Simulation summary

Calculations on HfNbCS [P-6m2] with r2SCAN yield a V/N of 14.3 Å³/atom. Calculations on Rb4Pa3NpS12 [Im-3m] with r2SCAN+rVV10 yield a V/N of 28.5 Å³/atom. With r2SCAN, we obtain for the scandium zirconium arsenide Sc5ZrAs6 [C2/m] a V/N of 20.4 Å³/atom. Calculations on the sodium rhodium neptunium sulfide Na3Rh2NpS6 [C2/m] with r2SCAN yield a V/N of 19.2 Å³/atom. With r2SCAN+rVV10, we obtain for C8H7CoNO5 [P-1] a V/N of 9.2 Å³/atom. As measured, it has a volume of 9.56 Å³/atom (293 K, diffraction). Calculations on Cs2CdSnCl6 [Fm-3m] with r2SCAN+rVV10 yield a V/N of 31.0 Å³/atom. With r2SCAN, we obtain for the Sr-Au-Bi compound Sr2Au9Bi [R-3m] a V/N of 21.7 Å³/atom. With r2SCAN+rVV10, we obtain for Ce2PI2 [P-3m1] a V/N of 34.1 Å³/atom. With r2SCAN, we obtain for the Sc-Ir-Pd compound Sc4IrPd3 [P4/mmm] a V/N of 17.5 Å³/atom. With r2SCAN+U, we obtain for B4BaO12Ti3 [C2] a V/N of 10.9 Å³/atom. Calculations on the strontium osmium nitride Sr2OsN4 [P2_1/m] with r2SCAN yield a V/N of 17.3 Å³/atom. With r2SCAN, we obtain for the cesium chromium hydride CsCrH4 [C2/m] a V/N of 15.5 Å³/atom. With r2SCAN, we obtain for Y3Ru [Pnma] a V/N of 26.9 Å³/atom. With r2SCAN+rVV10, we obtain for Tl4VSe4 [I-42m] a V/N of 33.9 Å³/atom. Calculations on the Sr-Ir-Au compound Sr3IrAu [C2/m] with r2SCAN yield a V/N of 33.4 Å³/atom. With r2SCAN, we obtain for the bismuth copper nickel selenide BiCuNiSe3 [P2_12_12_1] a V/N of 21.8 Å³/atom.